Calculated properties

crystal; space group; system; theory; remark; WF [eV]; observed
(001)-oriented monoclinic CuP2 surface; P2_1/c; film thickness 6.8 Å; PBE; -; 5.30; -
(010)-oriented monoclinic FeCo surface; P2_1/m; film thickness 7.9 Å; AM05; -; 4.70; -
(11-20)-oriented hexagonal MoTiN2 surface; P-6m2; film thickness 7.0 Å; PBEsol; -; 3.49; -
monoclinic SnZrSe4; C2/m; two-dimensional (2D) nanosheet, 1-layer slab; vdW-DF-cx; -; 5.93; -
(001)-oriented orthorhombic PtSi surface; Pnma; film thickness 12.0 Å; PBE; -; 4.71; PtSi (Pnma): work function 5.4 eV (300 K)
AlB2-type YB2; P6/mmm; (11-20) surface, 8.2 Å film; r2SCAN; -; 3.01; -
(11-20)-oriented hexagonal CoSe surface; P6_3/mmc; film thickness 5.3 Å; PBE; -; 4.87; -
(10-11)-oriented rhombohedral Ni2Al3 surface; R-3m; film thickness 7.1 Å; PBEsol; -; 4.43; -
Au; Fm-3m; (311) surface, 8.6 Å film; r2SCAN+D4; -; 5.02; Au (Fm-3m): work function 5.1 eV (photoelectric)
(001)-oriented monoclinic Cr3Se4 surface; C2/m; film thickness 11.2 Å; LDA; -; 4.94; -
(010)-oriented monoclinic NiPtGeSi surface; P2_1/m; film thickness 3.6 Å; PBEsol; -; 4.41; -
GeScSbSe4; R3m; sheet, 2 layers; vdW-DF-cx; doubtful; 4.98; -
(0001)-oriented hcp Lu surface; -; film thickness 10.9 Å; PBEsol; -; 3.43; Lu (P63/mmc): work function 3.3 eV (experimental value quoted from Michaelson's 1977 compilation)
ZnMg2; -; thin film exposing the (001) face, thickness ≈ 10 Å, indexed as {0001} in the underlying hexagonal cell, Cd substituted for the outermost Mg; PBE; -; 4.10; -
(11-20)-oriented hexagonal AlSrGe surface; P-6m2; film thickness 8.6 Å; PBEsol+SOC; -; 3.72; -
MgMnGe; P4/nmm; (100) surface, 3.9 Å film; PBE; -; 4.01; -